DFT results

PBEsol+DMFT gives Mg substituting for Ti in SiTiW (No. 62) (on 1 of 8 sublattice sites) a largest lasting moment of a d shell in the paramagnet of 0.089 μB and a largest instantaneous moment of a d shell of 1.603 μB.
EAM (force field) predicts that a (100)-oriented Mo₁₃W₂ surface (No. 2) (10.2 Å thick film) has a surface energy of 2.53 J/m².
MACE-MPA-0 (machine-learned potential) gives Hg₂MgSTe₃Zn (No. 6) an energy of formation of -0.45 eV per atom.
HSE06 hybrid DFT predicts that a neutral In vacancy (site 5 of 7) in AlAs₇In₇P (No. 25) (32-atom simulation cell) has a calculated widest gap near the Fermi level of 0.383 eV and a calculated gap between filled and empty levels of 0.000 eV.
r2SCAN meta-GGA gives La₅Nb₂O₁₂ (No. 12) a volume of 15.6 Å³ per atom.
HSE06 hybrid DFT gives a (110)-oriented AgZnZr₄ surface (No. 123) (9.2 Å thick film) (remark: doubtful: it includes the strain energy of another functional's geometry) a surface energy of 1.83 J/m².
optB88-vdW gives a (010) film of Hf2ZrIn3 (about 13 Å thick ({110} on the underlying tetragonal axes), with Ga for the outermost In) a calculated band gap of 0.00 eV.
vdW-DF2 gives AgAuBr₆Cs₈ (No. 71) a volume of 50.0 Å³ per atom.
PET-OMAD-S (machine-learned potential) predicts that the (110) surface of Ta2W2VC5 (I4/mmm) (6.5 Å film) has a surface energy of 1.33 J/m².
TASK predicts that LaNiRhSi₂ (No. 129) has a density of states within about 0.2 eV of the Fermi level of 0.310 states/eV per atom.
HSEsol+SOC gives a thin (001)-oriented layer of PtSiY₂ (film thickness ~7 Å, plane indexed on the ordered lattice, La replacing the outermost Y atoms) a density of states within about 0.2 eV of the Fermi level of 0.200 states/eV per atom.
r2SCAN meta-GGA gives a (112̄0)-oriented BiBr₆CsGe surface (No. 149) (7.3 Å thick film) an ionization potential of 6.95 eV.
r2SCAN meta-GGA gives a (112̄0)-oriented C₂CrTaV surface (No. 160) (8.9 Å thick film) (remark: doubtful) a surface energy of 2.98 J/m².
DFT (PBEsol) predicts that a (001) film of MnAsSe (about 8 Å thick (on the ordered crystal's own axes), with Bi for the outermost As) has a work function of 4.49 eV.
HSE06 hybrid DFT gives a (112̄0)-oriented B₄TiZr surface (No. 191) (6.2 Å thick film) (remark: doubtful: it includes the strain energy of another functional's geometry) a surface energy of 3.97 J/m².
r²SCAN+SOC gives the neutral H interstitial in Au₃Pt (No. 12) (Pt-rich limit, 32-atom supercell) (remark: doubtful: it includes the strain energy of another functional's geometry) a defect formation energy of 0.55 eV.
r2SCAN meta-GGA gives a (111)-oriented Ir₃Ru surface (No. 221) (6.6 Å thick film) a surface energy of 2.57 J/m².
HSE06 hybrid DFT gives Fe₅NiPdPt₃ (No. 99) a density of states within about 0.2 eV of the Fermi level of 0.442 states/eV per atom, a spin polarisation near the Fermi level of -53.82 % and a largest spin moment on one atom of 3.415 μB.
HISS+SOC predicts that a (010)-oriented BaS₃ surface (No. 41) (8.6 Å thick film) has an electron affinity of 2.70 eV.
OFR2 predicts that Nd2Sn2O7 (Fd-3m) has a largest spin moment on one atom of 2.265 μB. In experiments on it, the ordered moment is 1.71 μB (for Nd, on a powder).
vdW-DF-C09 gives Br₂CsORb₃ (No. 71) (remark: doubtful: it includes the strain energy of another functional's geometry) an energy of formation of -1.76 eV per atom.
DFT (PBEsol) predicts that AgAu₂In (No. 119) has an elastic Debye temperature of 175.4 K.
DFT (PBEsol) predicts that Ti substituting for Sc (next to 10 Cu and 8 Ni) in Cu₅Ni₅Sc₂ (No. 47) (on 1 of 4 sublattice sites) has a substitution energy of 1.42 eV.
HSE12s gives SrSnO3 (R-3c) a calculated widest gap near the Fermi level of 3.843 eV and a calculated gap between filled and empty levels of 3.843 eV. In experiments on SrSnO3 (Pnma), the band gap is 3.93 eV.